tetragonal Sn<sub>2</sub>Nb (I4/mmm, tetragonal)
functional: PET-OMat-S (machine-learned potential)
atomic volume: 21.1 Å³/atom
lab value: Sn2Nb (Fddd): volume = 22.12 Å³/atom (diffraction)

Ca5S4Se (C2/m)
functional: HSE06 hybrid DFT
atomic volume: 23.8 Å³/atom

tetragonal Sn<sub>2</sub>Ir<sub>2</sub>Ca (P4/nmm, tetragonal)
functional: GGA-PBEsol
atomic volume: 21.1 Å³/atom

triclinic Ga<sub>4</sub>AlN<sub>3</sub>As<sub>2</sub> (P1, triclinic)
functional: r2SCAN meta-GGA
atomic volume: 15.0 Å³/atom

orthorhombic Ag<sub>2</sub>GeO<sub>3</sub> (Cmc2<sub>1</sub>, orthorhombic)
functional: GGA-PBEsol
atomic volume: 13.9 Å³/atom

Ta5Ni8 (R-3m)
functional: GGA-PBEsol
atomic volume: 13.1 Å³/atom

orthorhombic BeCsF<sub>3</sub> (P2<sub>1</sub>2<sub>1</sub>2<sub>1</sub>, orthorhombic)
functional: GGA-PBEsol
atomic volume: 18.5 Å³/atom
lab value: BeCsF3 (Pnma): volume = 18.54 Å³/atom (diffraction)

rhombohedral CuRuCa<sub>2</sub>O<sub>6</sub> (R3, rhombohedral)
functional: SevenNet-l3i5 (machine-learned potential)
atomic volume: 12.1 Å³/atom

tetragonal BeSiSb<sub>2</sub> (I-42d, tetragonal)
functional: SevenNet-l3i5+D3(BJ) (machine-learned potential)
atomic volume: 23.8 Å³/atom

Ba2Y2SbAs (Cmcm)
functional: r2SCAN meta-GGA
atomic volume: 34.0 Å³/atom

TaRh3 (P63/mmc)
functional: PET-OMat-S (machine-learned potential)
atomic volume: 14.8 Å³/atom
lab value: TaRh3 (Pm-3m): volume = 14.38 Å³/atom (diffraction)

Nb5Sn (Cmmm)
functional: r2SCAN meta-GGA
atomic volume: 18.5 Å³/atom

tetragonal AuPd<sub>2</sub>Fe (P4/mmm, tetragonal)
functional: GGA-PBEsol
atomic volume: 14.5 Å³/atom

monoclinic Po<sub>6</sub>Bi<sub>5</sub>AsSe<sub>3</sub> (Cm, monoclinic)
functional: PET-MAD-S 1.6+D3(BJ) (machine-learned potential)
atomic volume: 32.7 Å³/atom

monoclinic GaCo<sub>4</sub>Y<sub>4</sub> (C2/m, monoclinic)
functional: MACE-MPA-0 (machine-learned potential)
atomic volume: 19.3 Å³/atom

trigonal Al<sub>4</sub>CuAg (P3m1, trigonal)
functional: r2SCAN+rVV10
atomic volume: 15.3 Å³/atom